{"compound": "Cu", "space_group": "Im-3m", "system": "at 9 GPa", "method": "PBEsol", "density [g/cm³]": 9.770, "mean distance to the nearest neighbour [Å]": 2.412, "shortest distance from Cu to another atom [Å]": 2.412, "observed": "Cu (cubic, Fm-3m) at ambient pressure: density = 8.92 g/cm³ (293 K)"}
{"compound": "Co2HfGa2", "space_group": "I4/mmm", "method": "PBEsol", "density [g/cm³]": 10.22, "mean distance to the nearest neighbour [Å]": 2.414, "lattice constant a [Å]": 3.833, "lattice constant c [Å]": 9.642, "mean distance from the Ga site to its 5 nearest neighbours [Å]": 2.294}
{"compound": "VCo4Si10", "space_group": "I4/mmm", "method": "PBE", "density [g/cm³]": 4.695, "mean distance to the nearest neighbour [Å]": 2.330, "lattice constant a [Å]": 3.690, "lattice constant c [Å]": 29.48, "mean distance from the V site to its 8 nearest neighbours [Å]": 2.574}
{"compound": "A15 V3Si", "system": "+0.5% biaxial strain in the (001) plane", "method": "PBEsol", "density [g/cm³]": 5.950, "mean distance to the nearest neighbour [Å]": 2.380, "shortest distance from V to its first shell of neighbours [Å]": 2.307, "longest distance from V to its first shell of neighbours [Å]": 2.863, "strain normal to the (001) plane [%]": -0.659, "observed": "unstrained V3Si (Pm-3n): density = 5.74 g/cm³ (specific gravity)"}
{"compound": "MgZnF4", "space_group": "I41/a", "method": "PBE", "density [g/cm³]": 3.953, "mean distance to the nearest neighbour [Å]": 1.968, "lattice constant a [Å]": 5.013, "lattice constant c [Å]": 11.08, "mean distance from the Mg site to its 8 nearest neighbours [Å]": 2.261}
{"compound": "ordered Ba0.75Sr0.25Te", "space_group": "Pm-3m", "system": "+1% uniaxial strain along [110]", "method": "PBEsol", "density [g/cm³]": 5.156, "mean distance to the nearest neighbour [Å]": 3.433, "shortest distance from Ba to its first shell of neighbours [Å]": 3.433, "longest distance from Ba to its first shell of neighbours [Å]": 3.442, "mean transverse strain [%]": -0.313}
{"compound": "ScInAlN3", "space_group": "P3m1", "method": "PBEsol", "density [g/cm³]": 5.913, "mean distance to the nearest neighbour [Å]": 2.171, "lattice constant a [Å]": 3.122, "lattice constant c [Å]": 7.612, "mean distance from the In site to its 6 nearest neighbours [Å]": 2.291}
{"compound": "Li3Al2NiO6", "space_group": "C2/m", "method": "PBEsol", "density [g/cm³]": 3.906, "mean distance to the nearest neighbour [Å]": 1.931, "lattice constant a [Å]": 4.942, "lattice constant b [Å]": 8.339, "lattice constant c [Å]": 5.053, "β of the conventional cell [°]": 110.4}
{"compound": "KLiO", "space_group": "F-43m", "method": "PBE", "density [g/cm³]": 2.058, "mean distance to the nearest neighbour [Å]": 2.533, "lattice constant a [Å]": 5.850, "mean distance from the Li site to its 4 nearest neighbours [Å]": 2.533}
{"compound": "GaSbTe3", "space_group": "C2/m", "method": "PBE+D3(BJ)", "density [g/cm³]": 6.613, "mean distance to the nearest neighbour [Å]": 2.814, "lattice constant a [Å]": 15.30, "lattice constant b [Å]": 4.142, "lattice constant c [Å]": 9.112, "β of the conventional cell [°]": 92.62}
{"compound": "Ag3Sb", "space_group": "Pm-3m", "method": "PBEsol", "density [g/cm³]": 9.985, "mean distance to the nearest neighbour [Å]": 2.970, "lattice constant a [Å]": 4.200, "mean distance from the Sb site to its 12 nearest neighbours [Å]": 2.970, "observed": "Ag3Sb (dyscrasite, Pmm2): density = 9.75 g/cm³ (X-ray density from cell)"}
{"compound": "KScZr2O6", "space_group": "P4/mmm", "method": "PBE", "density [g/cm³]": 4.405, "mean distance to the nearest neighbour [Å]": 2.193, "lattice constant a [Å]": 4.073, "lattice constant c [Å]": 8.239, "mean distance from the Zr site to its 6 nearest neighbours [Å]": 2.065}
{"compound": "KInSn2O6", "space_group": "P4/mmm", "method": "PBEsol", "density [g/cm³]": 6.197, "mean distance to the nearest neighbour [Å]": 2.162, "lattice constant a [Å]": 4.040, "lattice constant c [Å]": 8.000, "mean distance from the In site to its 12 nearest neighbours [Å]": 2.692}
{"compound": "Ga5N2As3", "space_group": "I-4m2", "method": "LDA", "density [g/cm³]": 5.845, "mean distance to the nearest neighbour [Å]": 2.180, "lattice constant a [Å]": 3.658, "lattice constant c [Å]": 25.54, "mean distance from the N site to its 4 nearest neighbours [Å]": 2.063}
{"compound": "orthorhombic SiSe2", "method": "PBE+D3(BJ)", "density [g/cm³]": 3.806, "mean distance to the nearest neighbour [Å]": 2.297, "lattice constant a [Å]": 5.858, "lattice constant b [Å]": 9.490, "lattice constant c [Å]": 5.839, "mean distance from the Se site to its 2 nearest neighbours [Å]": 2.297, "observed": "density = 3.65 g/cm³, a = 5.76, b = 6.03, c = 9.76 Å (diffraction, on the paper's own axes)"}
{"compound": "ErS", "space_group": "F-43m", "method": "PBE", "density [g/cm³]": 5.492, "mean distance to the nearest neighbour [Å]": 2.695, "lattice constant a [Å]": 6.224, "shortest distance from Er to another atom [Å]": 2.695, "observed": "ErS (Fm-3m): density = 8.38 g/cm³"}
{"compound": "LaPt4In", "space_group": "F-43m", "system": "+0.5% biaxial strain in the (001) plane", "method": "PBEsol", "density [g/cm³]": 15.37, "mean distance to the nearest neighbour [Å]": 2.839, "shortest distance from Pt to its first shell of neighbours [Å]": 2.683, "longest distance from Pt to its first shell of neighbours [Å]": 2.725, "strain normal to the (001) plane [%]": -0.595}
{"compound": "MgPbB4C4", "space_group": "P2/m", "method": "PBE", "density [g/cm³]": 4.806, "mean distance to the nearest neighbour [Å]": 1.783, "lattice constant a [Å]": 4.682, "lattice constant b [Å]": 2.810, "lattice constant c [Å]": 8.488, "β of the conventional cell [°]": 92.84}
{"compound": "Zr3N4", "space_group": "I-43d", "method": "PBE", "density [g/cm³]": 4.871, "mean distance to the nearest neighbour [Å]": 2.080, "lattice constant a [Å]": 7.661, "mean distance from the Zr site to its 4 nearest neighbours [Å]": 2.080, "observed": "Zr3N4 (phase not stated): density = 5.9 g/cm³"}
{"compound": "AsGaSe2Te", "space_group": "R3m", "method": "PBE+D3(BJ)", "density [g/cm³]": 6.065, "mean distance to the nearest neighbour [Å]": 2.684, "lattice constant a [Å]": 3.854, "lattice constant c [Å]": 27.48, "mean distance from the As site to its 6 nearest neighbours [Å]": 2.728}
{"compound": "PrHg2", "space_group": "P6/mmm", "method": "PBE", "remark": "not the ground state", "density [g/cm³]": 11.43, "mean distance to the nearest neighbour [Å]": 3.089, "lattice constant a [Å]": 5.063, "lattice constant c [Å]": 3.548, "mean distance from the Pr site to its 14 nearest neighbours [Å]": 3.438}
{"compound": "Hf2RuVO8", "space_group": "Cmm2", "method": "PBEsol", "density [g/cm³]": 7.901, "mean distance to the nearest neighbour [Å]": 1.941, "lattice constant a [Å]": 6.612, "lattice constant b [Å]": 6.676, "lattice constant c [Å]": 6.065, "mean distance from the Ru site to its 6 nearest neighbours [Å]": 1.999}
{"compound": "Ce3ZrO8", "space_group": "C2/c", "method": "PBEsol", "density [g/cm³]": 6.998, "mean distance to the nearest neighbour [Å]": 2.199, "lattice constant a [Å]": 10.64, "lattice constant b [Å]": 10.69, "lattice constant c [Å]": 5.339, "β of the conventional cell [°]": 90.35}
{"compound": "Sc3B2N5", "space_group": "I4/mmm", "method": "PBEsol", "density [g/cm³]": 3.788, "mean distance to the nearest neighbour [Å]": 1.805, "lattice constant a [Å]": 3.068, "lattice constant c [Å]": 21.10, "mean distance from the B site to its 6 nearest neighbours [Å]": 2.141}
{"compound": "Zr2TiN3", "space_group": "I4/mmm", "method": "PBEsol", "density [g/cm³]": 6.787, "mean distance to the nearest neighbour [Å]": 2.172, "lattice constant a [Å]": 3.159, "lattice constant c [Å]": 13.36, "mean distance from the Zr site to its 6 nearest neighbours [Å]": 2.238}
{"compound": "alpha-Sn", "space_group": "Fd-3m", "method": "PBEsol", "density [g/cm³]": 5.646, "mean distance to the nearest neighbour [Å]": 2.830, "lattice constant a [Å]": 6.537, "mean distance from the Sn site to its 4 nearest neighbours [Å]": 2.830, "observed": "density = 5.765 g/cm³ (diamond, 293 K), a = 6.489 Å (α)"}
{"compound": "TiNbCo4", "space_group": "F-43m", "system": "-0.75% biaxial strain in the (001) plane", "method": "PBE", "density [g/cm³]": 8.431, "mean distance to the nearest neighbour [Å]": 2.474, "shortest distance from Nb to its first shell of neighbours [Å]": 2.757, "longest distance from Nb to its first shell of neighbours [Å]": 2.888, "strain normal to the (001) plane [%]": 0.670}
{"compound": "CdMnSe2", "space_group": "P3m1", "method": "PBEsol", "remark": "not the ground state", "density [g/cm³]": 5.122, "mean distance to the nearest neighbour [Å]": 2.541, "lattice constant a [Å]": 4.224, "lattice constant c [Å]": 6.827, "mean distance from the Se site to its 4 nearest neighbours [Å]": 2.580}
{"compound": "MgLaAlO4", "space_group": "I4mm", "method": "r2SCAN", "density [g/cm³]": 5.027, "mean distance to the nearest neighbour [Å]": 1.876, "lattice constant a [Å]": 3.822, "lattice constant c [Å]": 11.50, "mean distance from the Al site to its 9 nearest neighbours [Å]": 2.439}
{"compound": "Pt6GaAs", "space_group": "P4/mmm", "method": "r2SCAN", "density [g/cm³]": 17.81, "mean distance to the nearest neighbour [Å]": 2.765, "lattice constant a [Å]": 3.958, "lattice constant c [Å]": 7.829, "mean distance from the As site to its 12 nearest neighbours [Å]": 2.808}
{"compound": "TaMo3", "space_group": "P4/mmm", "method": "PBEsol", "density [g/cm³]": 12.28, "mean distance to the nearest neighbour [Å]": 2.731, "lattice constant a [Å]": 3.163, "lattice constant c [Å]": 6.334, "mean distance from the Ta site to its 8 nearest neighbours [Å]": 2.761}
{"compound": "NiRhCo2", "space_group": "R-3m", "method": "PBE", "density [g/cm³]": 9.694, "mean distance to the nearest neighbour [Å]": 2.515, "lattice constant a [Å]": 2.583, "lattice constant c [Å]": 24.85, "mean distance from the Ni site to its 12 nearest neighbours [Å]": 2.537}